{"compound": "Ba4Ca3Mg", "space_group": "P4/mmm", "system": "neutral Ca vacancy (12-fold site), 32-atom cell", "method": "DFT (r2SCAN)", "remark": "doubtful: it relaxed to a cell whose proportions differ from the given one's by over 8%", "density of states within about 0.4 eV of the Fermi level [states/eV per atom]": 1.331}
{"compound": "Fe3Co5Pt", "space_group": "Imm2", "method": "DFT (r2SCAN)", "energy of formation [eV/atom]": -0.05}
{"compound": "Sb2AsS2", "space_group": "C2/m, no. 12", "system": "Ru on the Sb site (3-fold site), sublattice concentration 1/12", "method": "r²SCAN+rVV10", "net spin moment of the cell [μB]": 0.958, "largest spin moment on one atom [μB]": 0.501}
{"compound": "intermetallic Au3Al2", "space_group": "R-3m, no. 166", "method": "HISS", "calculated band gap [eV]": 0.00}
{"compound": "intermetallic Ru2CoCu", "space_group": "P-6m2, no. 187", "system": "(11-20)-oriented surface, 6.5 Å thick layer", "method": "hybrid DFT (HSE06)", "remark": "doubtful: it includes the strain energy of another functional's geometry", "surface energy [J/m2]": 1.84}
{"compound": "Ti5GeSi2", "space_group": "Fmmm, no. 69", "system": "neutral Ti-site vacancy (11-fold site), 32-atom supercell, elemental reference states", "method": "DFT (r2SCAN)", "defect formation energy [eV]": 2.86}
{"compound": "YCo2P2 (yttrium cobalt phosphide)", "space_group": "P4/nmm, no. 129", "method": "DFT (r2SCAN)", "volume [Å³/atom]": 13.7}
{"compound": "Rb2GeClI2Br", "space_group": "Immm", "method": "hybrid DFT (HSE06)", "volume [Å³/atom]": 38.8}
{"compound": "CaZrO3 (calcium zirconium oxide)", "system": "(010) slab, slab thickness of about 10 Å, indexed in the ordered cell, Ca atoms nearest the surface replaced with Zn", "method": "hybrid DFT (HSE06)", "electron affinity [eV]": 3.17}
{"compound": "CuHgF5", "space_group": "C2/m", "system": "Cd substituting for Hg, 1 in 4", "method": "DFT (PBEsol)", "density of states within about 0.4 eV of the Fermi level [states/eV per atom]": 0.208, "net spin moment of the cell [μB]": 0.007, "largest spin moment on one atom [μB]": 0.868}
{"compound": "ordered Hf0.5Ti0.5Ag5", "space_group": "I4/mmm, no. 139", "method": "SevenNet-0 (machine-learned potential)", "energy of formation [eV/atom]": 0.03}
{"compound": "ordered Ga0.25Al0.75N", "space_group": "P-4m2, no. 115", "system": "neutral Al-site vacancy (site 1 of 2), 32-atom supercell", "method": "DD-PBE0", "calculated widest gap near the Fermi level [eV]": 2.292, "calculated gap between filled and empty levels [eV]": 0.000, "net spin moment of the cell [μB]": 1, "largest spin moment on one atom [μB]": 0.185, "measured": "Ga0.25Al0.75N (alloy, wurtzite, P63mc): band gap 5.25 eV (film, 300 K, deep-UV photoluminescence)"}
{"compound": "Pb4SnS4Se", "space_group": "C2/m", "method": "DFT-LDA", "calculated gap between filled and empty levels [eV]": 0.046}
{"compound": "intermetallic Ni4Au3In2", "space_group": "C2/m, no. 12", "method": "DFT (r2SCAN)", "volume [Å³/atom]": 14.8}
{"compound": "ReO3 (rhenium oxide)", "space_group": "P6/mmm, no. 191", "system": "(10-10)-oriented surface, 12.3 Å thick layer", "method": "OFR2", "remark": "doubtful: it includes the strain energy of another functional's geometry", "surface energy [J/m2]": 1.05}
{"compound": "K2PbO3 (potassium lead oxide)", "space_group": "Cmc21, no. 36", "system": "Sc on the Pb site, sublattice concentration 1/6", "method": "EV93", "net spin moment of the cell [μB]": 1.003, "largest spin moment on one atom [μB]": 0.563}
{"compound": "LaCuIrGe2 (lanthanum copper iridium germanide)", "space_group": "I-4m2, no. 119", "system": "Pd on the Ir site, sublattice concentration 1/5", "method": "M11-L", "density of states within about 0.4 eV of the Fermi level [states/eV per atom]": 0.618}
{"compound": "intermetallic Ir3Rh5", "space_group": "P4/mmm, no. 123", "system": "(110)-oriented surface, 7.6 Å thick layer", "method": "optB88-vdW", "remark": "doubtful: it includes the strain energy of another functional's geometry", "surface energy [J/m2]": 2.92}
{"compound": "Fe", "space_group": "Fm-3m, no. 225", "system": "(001)-oriented surface, 6.8 Å thick layer", "method": "PET-OMat-S (machine-learned potential)", "surface energy [J/m2]": 2.50, "measured": "Fe (phase not stated): mean surface energy 2 J/m² (at elevated temperature)"}
{"compound": "intermetallic Sc3Cu7Zn2", "space_group": "C2/m, no. 12", "system": "neutral Cu-site vacancy (7-fold site), 36-atom supercell", "method": "DFT (PBEsol)", "density of states within about 0.4 eV of the Fermi level [states/eV per atom]": 0.688}
{"compound": "intermetallic Ba2LaPd4Sn3", "space_group": "C222, no. 21", "method": "r²SCAN+SOC", "density of states within about 0.4 eV of the Fermi level [states/eV per atom]": 0.585}
{"compound": "HgZn2SeTe2", "space_group": "I-4m2, no. 119", "system": "neutral Zn-site vacancy, 30-atom supercell, elemental reference states", "method": "PET-OMAD-S (machine-learned potential)", "defect formation energy [eV]": 1.97}
{"compound": "intermetallic Sc2Ag3Ga2", "space_group": "Cmmm, no. 65", "system": "(110)-oriented surface, 12.0 Å thick layer", "method": "DFT (r2SCAN)", "density of states within about 0.2 eV of the Fermi level [states/eV per atom]": 0.550}
{"compound": "ZrNb2MoS8", "space_group": "Pmm2", "method": "vdW-DF-C09", "remark": "doubtful: it includes the strain energy of another functional's geometry", "energy of formation [eV/atom]": -1.42}
{"compound": "Ba2Sr2P2O", "space_group": "I4/mmm, no. 139", "system": "(100)-oriented surface, 4.8 Å thick layer", "method": "DFT-LDA", "ionization energy [eV]": 2.56}
{"compound": "BaMgAg", "space_group": "P4/nmm", "method": "vdW-DF-cx", "remark": "doubtful: it includes the strain energy of another functional's geometry", "energy of formation [eV/atom]": -0.19}
{"compound": "Sc4C2F", "space_group": "R-3m, no. 166", "system": "(11-20)-oriented surface, 6.6 Å thick layer", "method": "HISS", "work function [eV]": 3.15}
{"compound": "Ga5PAs3Sb", "space_group": "Imm2", "system": "(010) surface, 8.1 Å film", "method": "hybrid DFT (HSE06)", "calculated smallest direct gap [eV]": 1.426}
{"compound": "Ta2GaC MAX phase", "method": "v2-sregTM", "density of states within about 0.4 eV of the Fermi level [states/eV per atom]": 0.343}
{"compound": "Cr4NiGaS8 (chromium nickel gallium sulfide)", "space_group": "I-4m2, no. 119", "method": "optB88-vdW", "density of states within about 0.4 eV of the Fermi level [states/eV per atom]": 0.439, "spin polarisation near the Fermi level [%]": 58.77, "largest spin moment on one atom [μB]": 2.744}
{"compound": "intermetallic CoNi3Cu4", "space_group": "R3m, no. 160", "method": "MACE-MPA-0 (machine-learned potential)", "energy of formation [eV/atom]": 0.04}
{"compound": "ZnAlNO", "space_group": "Pca21, no. 29", "method": "DFT (r2SCAN)", "mean electron mass [m_e]": 0.30}